crystal; space group; system; method; bulk modulus [GPa]; experiment
tetragonal perovskite TaSrNO2; -; -; PET-MAD-S 1.6 (machine-learned potential); 179; -
Be; #194; -; SevenNet-l3i5 (machine-learned potential); 135; bulk modulus = 115 GPa (hcp, powder, 300 K, X-ray diffraction under compression)
CsCl-type AlSc; -; -; DFT-PBEsol; 82; -
8H-SiC; -; initial space group P63mc; DFT (r2SCAN); 227; SiC (phase not stated): bulk modulus = 224 GPa
Nb3TaSb4; #25; -; MACE-MPA-0 (machine-learned potential); 148; -
AlScCu2O4; #164; -; MACE-MPA-0 (machine-learned potential); 136; -
Al4Ga4N7As; #6; -; PET-OMat-S (machine-learned potential); 150; -
Ba3GeSe4; #221; -; PET-MAD-S 1.6 (machine-learned potential); 44; -
zinc-blende InAs; F-43m; -; revPBE; 46; bulk modulus = 58.4 GPa
NbSrO2S; #123; -; DFT (LDA); 149; -
Ba2O3; #109; -; MACE-MPA-0 (machine-learned potential); 57; -
CuCd2GaSe4; Cm; -; MACE-MPA-0 (machine-learned potential); 44; -
AlGaPSb; #160; -; PET-OMAD-S (machine-learned potential); 60; -
RuSc; #221; lattice parameters set to ScPt values; DFT (r2SCAN); 107; -
AlGa2N3; P3m1; -; PET-OMat-S (machine-learned potential); 175; -
Sc3In2N5; I4/mmm; -; PET-OMat-S+D3(BJ) (machine-learned potential); 188; -